First-principles data

HSEsol run on NiAs-type PtSn (P6_3/mmc) finished: mean atomic volume = 19.7 Å3/atom; vs lab value: volume = 19.81 Å³/atom (diffraction)
DD-r2SCANH with spin-orbit coupling run on wolframite-type MgO4W, geometry: r2SCAN finished: calculated direct band gap = 5.93 eV; vs lab value: band gap = 4.06 eV (wolframite, direct, optical absorption)
RPBE run on Dy2S3 (Pnma) finished: formation energy from the elements = -1.98 eV per atom
PBE0 run on F12H24N6O12S3Sb4 (P3) (remark: it relaxed far from the starting structure) finished: a-axis lattice constant = 17.395 Å, c lattice constant = 7.602 Å; vs lab value: a = 16.993, c = 7.514 Å (trigonal, single crystal, 153 K, X-ray diffraction)
optB88-vdW run on Fe2LuO4 (R-3m) (remark: in its own antiferromagnetic order) finished: net magnetic moment μ = 0.00 μB per atom; vs lab value: saturation moment per atom = 0.4143 μB (charge-ordered layered rhombohedral-derived, magnetisation)
revPBE+D3 run on AlC3Ta4 MAX phase finished: a-axis lattice constant = 3.103 Å, c lattice constant = 23.930 Å; vs lab value: a = 3.108, c = 24.057 Å (polycrystal, XRD)
BEEF-vdW run on Ag2BaS4Sn (I222) finished: formation energy from the elements = -0.82 eV per atom
HSE06+D3 run on alpha-CdO4S (Pmn2_1) finished: mean atomic volume = 12.1 Å3/atom; vs lab value: volume = 12.12 Å³/atom (diffraction)